Compound & Space group & System & lab value & Theory & Remark & Cell volume per atom [Å³ per atom] \\
\hline
zircon gadolinium vanadate & - & [110] axis strained uniaxially by +1.5% & unstrained GdVO4 (I41/amd): volume = 13.63 Å³/atom (diffraction) & MACE-MPA-0 (machine-learned potential) & - & 14.4 \\
Co6LiZnGa4 & I4/mmm & +0.5% biaxial strain in the (100) plane & - & SevenNet-l3i5 (machine-learned potential) & - & 11.9 \\
Mn3Sn2 & Pnma & -2.25% biaxial strain parallel to (001) & - & PBEsol & - & 15.3 \\
AlAu3O6 & C2/m & - & - & PBEsol & - & 12.4 \\
FePtSi & P63/mmc & - & - & PET-OMat-S (machine-learned potential) & - & 13.5 \\
C40 tungsten disilicide & - & [0001] axis strained uniaxially by -1% & unstrained WSi2 (I4/mmm): volume = 13.48 Å³/atom (diffraction) & SCAN & - & 13.1 \\
ScYAl2O6 & P-3m1 & - & - & MACE-MPA-0 (machine-learned potential) & - & 11.3 \\
Hf2ZrSe3Te3 & P3m1 & - & - & rev-vdW-DF2 & - & 27.3 \\
CaMgZn2Se4 & Pm & - & - & HSE06 & - & 26.5 \\
tin ditelluride & P-3m1 & - & - & PBEsol & - & 30.1 \\
dizirconium silicide & I4/mcm & - & volume = 19.39 Å³/atom (diffraction) & CHGNet 0.3.0 (machine-learned potential) & - & 19.6 \\
CaAgS2 & P4/mmm & - & - & SevenNet-l3i5 (machine-learned potential) & - & 21.1 \\
hafnium triselenide & P21/m & - & - & rev-vdW-DF2 & - & 23.4 \\
antimony trioxide & P21/m & - & Sb2O3 (Fd-3m): volume = 17.10 Å³/atom (diffraction) & rev-vdW-DF2 & - & 17.5 \\
ZrTa2WC4 & C2/m & - & - & r2SCAN+D3(BJ)+SOC & - & 11.2 \\
Hf2TiVO8 & Pmm2 & - & - & r2SCAN & - & 12.5 \\
IrRuRh4Ni2Al8 & Imm2 & - & - & r2SCAN & - & 12.9 \\
VFe2Ni3 & P4/mmm & +2.4% biaxial strain parallel to (001) & - & PBEsol & - & 11.2 \\
HfTi2Ga4 & Immm & - & - & HSE06 & - & 16.4 \\
HfCuGe & P63/mmc & - & - & PET-OMat-S (machine-learned potential) & - & 16.2 \\
TaOsAgO6 & P312 & +2% biaxial strain parallel to (0001) & - & PET-OMat-S (machine-learned potential) & - & 13.5 \\
V2SiN2S2 & P-6m2 & - & - & PBEsol & - & 11.3 \\
C18H16N2O4 & P-1 & - & volume = 9.92 Å³/atom (293 K, diffraction) & HSE06+D3 & - & 9.5 \\
In5GaP2As4 & P4mm & pressure: 1.5 GPa & - & MACE-MPA-0 (machine-learned potential) & - & 21.7 \\
CdHfPd2 & Fm-3m & - & - & r2SCAN & - & 17.3 \\
PbHg3S4 & P-43m & - & - & LDA & - & 27.0 \\
magnesium antimonate & P-421m & - & MgSb2O6 (P42/mnm): volume = 10.97 Å³/atom (diffraction) & SCAN & - & 11.5 \\
ZrTi2VC4 & C2/m & - & - & PET-MAD-S 1.6 (machine-learned potential) & - & 10.7 \\
SrCaTi4O10 & P1 & - & - & PBEsol & - & 12.9 \\
Pd5Cu3 & P4/mmm & - & - & optB88-vdW & - & 14.3 \\
La4RuNi3 & Pmm2 & - & - & HSE06 & doubtful: it relaxed to a cell whose proportions differ from the given one's by over 8% & 22.8 \\
Pb5S2Te3 & R-3m & - & - & r2SCAN & - & 31.3 \\